ordered Ge$_{0.125}$Si$_{0.875}$C (P3m1, no. 156) by PET-OMAD-S (machine-learned potential) (remark: without LO-TO splitting) => highest optical phonon frequency at Γ 892 cm-1
yttrium aluminum nitride (YAlN$_2$) (P4/mmm, no. 123) by PBEsol (remark: without LO-TO splitting) => highest optical phonon frequency at Γ 609 cm-1
cotunnite-type CaH$_2$ (Pnma, no. 62), -2.4% biaxial strain parallel to (010) by PBE (remark: without LO-TO splitting) => highest optical phonon frequency at Γ 1151 cm-1
LiRuIn$_2$ intermetallic (Fm-3m, no. 225) by PBE (remark: doubtful: the differences between the cells may be largely numerical noise or rounding; without LO-TO splitting) => highest optical phonon frequency at Γ 356 cm-1
magnesium hafnium silicide (MgHfSi) (P6$_3$/mmc, no. 194) by PBEsol (remark: without LO-TO splitting) => highest optical phonon frequency at Γ 401 cm-1
InGaPAs (P3m1) by optB88-vdW (remark: without LO-TO splitting) => highest optical phonon frequency at Γ 309 cm-1
In$_3$P$_2$As (P3m1, no. 156) by PBE (remark: without LO-TO splitting) => highest optical phonon frequency at Γ 306 cm-1
ordered Zr$_{0.5}$Ti$_{0.5}$O$_2$ (Cmmm, no. 65), under uniaxial strain of -0.75% in the [001] direction by PET-MAD-S 1.6+D3(BJ) (machine-learned potential) (remark: without LO-TO splitting) => highest optical phonon frequency at Γ 802 cm-1 [lab value: unstrained Zr0.5Ti0.5O2 (zirconium titanate, Zr/Ti disordered, Pbcn): highest zone-centre phonon = 790 cm⁻¹ (powder, Raman spectroscopy)]
zinc oxide (ZnO) (F-43m, no. 216), -1.5% biaxial strain parallel to (110) by LDA (remark: without LO-TO splitting) => highest optical phonon frequency at Γ 446 cm-1 [lab value: ZnO (P63mc): highest zone-centre phonon = 552 cm⁻¹ (the silent B1 mode, at 10 K, by inelastic neutron scattering, on a single crystal)]
InBNP (P-6m2, no. 187) by PBE+D3(BJ) (remark: without LO-TO splitting) => highest optical phonon frequency at Γ 726 cm-1
anti-Ruddlesden-Popper Sr$_4$Sb$_2$O by MACE-MPA-0+D3(BJ) (machine-learned potential) (remark: without LO-TO splitting) => highest optical phonon frequency at Γ 282 cm-1
lithium tin oxide (Li$_8$SnO$_6$) (R-3, no. 148) by PBEsol (remark: without LO-TO splitting) => highest optical phonon frequency at Γ 633 cm-1